Computed values

tetragonal Na3SbS4 (P-421c), pH: 7 by a Pourbaix diagram (r2SCAN, with tabulated energies of ions and oxides) → ΔG_pbx (pH 7, 0.2 V) 0.33 eV per atom, fraction of non-O, non-H atoms dissolved or released as gas at pH 7 and 0.2 V 69 %, V(O-containing solid products)/V(parent) at pH 7, E = 0.2 V 0.0